Simulation summary

Calculations on chalcopyrite CuGaTe2 (space group I-42d) with HSE06+D3 yield a theoretical smallest valence-to-conduction band separation at the same k-point of 1.58 eV, a theoretical band gap with SOC of 1.33 eV, a mass density of 6.15 g/cm^3 and an energy relative to the most stable decomposition products of -46 meV per atom. In experiments on CuGaTe2 (I-42d), the band gap is 1.24 eV (chalcopyrite, direct) and the density is 5.99 g/cm³ (chalcopyrite).
Calculations on Ba2W2N5 (space group C2/m) with HSE06+D3 yield a theoretical smallest valence-to-conduction band separation at the same k-point of 0.87 eV, a theoretical band gap with SOC of 0.67 eV, a mass density of 8.12 g/cm^3 and an energy relative to the most stable decomposition products of 1 meV per atom.
Calculations on CuAu-I-type GaSb₀.₅As₀.₅ with HSE06 yield a theoretical smallest valence-to-conduction band separation at the same k-point of 0.66 eV. When GaSb0.5As0.5 (alloy, F-43m) is measured, the band gap is 0.81 eV.
Calculations on Cd₂Sb₂O₇ (space group Fd3̄m) with HSE06 yield a theoretical smallest valence-to-conduction band separation at the same k-point of 2.47 eV, a theoretical band gap with SOC of 2.33 eV, a mass density of 7.08 g/cm^3 and an energy relative to the most stable decomposition products of -47 meV per atom.
Calculations on FeVO₄ (space group Cc) with r2SCAN yield a theoretical smallest valence-to-conduction band separation at the same k-point of 1.42 eV. Experimentally, FeVO4 (phase I, P-1) has a band gap of 2.1 eV.
Calculations on Gd3Sc2Al3O12 (space group P1) with HSE06 yield a theoretical smallest valence-to-conduction band separation at the same k-point of 6.29 eV.
Calculations on Zn2SeS (space group P-4m2) with HSE06 yield a theoretical smallest valence-to-conduction band separation at the same k-point of 2.68 eV, a theoretical band gap with SOC of 2.58 eV, a mass density of 4.67 g/cm^3 and an energy relative to the most stable decomposition products of 11 meV per atom.
With HSE06, we obtain for Sr2ThO4 (space group Pbam) a theoretical smallest valence-to-conduction band separation at the same k-point of 4.99 eV and a theoretical band gap with SOC of 4.71 eV.
Calculations on ordered Hf₀.₇₅Zr₀.₂₅O₂ (space group P1) with HSE06 yield a theoretical smallest valence-to-conduction band separation at the same k-point of 6.05 eV and a theoretical band gap with SOC of 5.76 eV.
Calculations on KNa₂GdBr₆ (space group R3) with HSE06 yield a theoretical smallest valence-to-conduction band separation at the same k-point of 5.57 eV and a theoretical band gap with SOC of 5.25 eV.
Calculations on Al₂GeS (space group I4̄2d) with HSE06 yield a theoretical smallest valence-to-conduction band separation at the same k-point of 2.13 eV and a theoretical band gap with SOC of 1.75 eV.
With HSE06, we obtain for AgMg₂GaTe₄ (space group Pmn2₁) a theoretical smallest valence-to-conduction band separation at the same k-point of 2.18 eV and a theoretical band gap with SOC of 1.94 eV.
With HSE06, we obtain for CsSc(SeO₃)₂ (space group Pnma) a theoretical smallest valence-to-conduction band separation at the same k-point of 5.88 eV. As measured, CsSc(SeO3)2 (Pnma) has an optical gap of 5.2 eV (298 K, UV-vis diffuse reflectance).
With HSE06, we obtain for LaCuS₃ (space group P2₁) a theoretical smallest valence-to-conduction band separation at the same k-point of 2.31 eV and a theoretical band gap with SOC of 2.19 eV.
With HSE06, we obtain for KU₂O₆ (space group Fm3̄m) a theoretical smallest valence-to-conduction band separation at the same k-point of 3.04 eV.
With HSE06, we obtain for Zn₂GeSe₄ (space group I4̄) a theoretical smallest valence-to-conduction band separation at the same k-point of 2.05 eV.
Calculations on SrSc2O4 (space group Pnma) with PBEsol yield a theoretical smallest valence-to-conduction band separation at the same k-point of 3.42 eV.
Calculations on Ca₂CrNbO₆ (space group P2₁/c) with HSE06 yield a theoretical smallest valence-to-conduction band separation at the same k-point of 3.77 eV.
With HSE06, we obtain for BaHgO₂ (space group R3̄m) a theoretical smallest valence-to-conduction band separation at the same k-point of 4.01 eV.
With HSE06, we obtain for NaGdCl₄ (space group P1̄) a theoretical smallest valence-to-conduction band separation at the same k-point of 5.72 eV and a theoretical band gap with SOC of 5.46 eV.
With HSE06, we obtain for Sr₃Ga₂P₄ (space group C2/c) a theoretical smallest valence-to-conduction band separation at the same k-point of 1.85 eV and a theoretical band gap with SOC of 1.76 eV.
With HSE06, we obtain for CaNb₂O₄ (space group Pbcm) a theoretical smallest valence-to-conduction band separation at the same k-point of 2.38 eV, a mass density of 5.53 g/cm^3 and an energy relative to the most stable decomposition products of -96 meV per atom.
Calculations on GeV₂O₆ (space group P1̄) with r2SCAN+U yield a theoretical smallest valence-to-conduction band separation at the same k-point of 0.89 eV.
Calculations on Rb₂ZrTe₃O₁₂ (space group R3̄m) with HSE06 yield a theoretical smallest valence-to-conduction band separation at the same k-point of 4.03 eV and a theoretical band gap with SOC of 3.56 eV.
Calculations on Ga₃BN₄ (space group Cm) with HSE06 yield a theoretical smallest valence-to-conduction band separation at the same k-point of 3.67 eV and a theoretical band gap with SOC of 3.67 eV.
Calculations on Ti₂Sn₃O₁₀ (space group Cmm2) with HSE06 yield a theoretical smallest valence-to-conduction band separation at the same k-point of 3.59 eV and a theoretical band gap with SOC of 3.59 eV.
Calculations on CsTl₃Se₂ (space group C2/m) with HSE06 yield a theoretical smallest valence-to-conduction band separation at the same k-point of 1.70 eV and a theoretical band gap with SOC of 1.09 eV.
With HSE06, we obtain for YTiSbO₆ (space group P312) a theoretical smallest valence-to-conduction band separation at the same k-point of 4.78 eV.
Calculations on VSCl (space group Pmmn) with HSE06 yield a theoretical smallest valence-to-conduction band separation at the same k-point of 1.84 eV.
With HSE06, we obtain for Cd₂GeSiP₄ (space group I4̄) a theoretical smallest valence-to-conduction band separation at the same k-point of 2.08 eV and a theoretical band gap with SOC of 2.07 eV.
With HSE06, we obtain for ErAgW₂O₈ (space group C2/m) (remark: 4f levels left out) a theoretical smallest valence-to-conduction band separation at the same k-point of 4.51 eV.
Calculations on Sr₅Sn₂As₆ (space group Pbam) with HSE06 yield a theoretical smallest valence-to-conduction band separation at the same k-point of 0.70 eV and a theoretical band gap with SOC of 0.64 eV.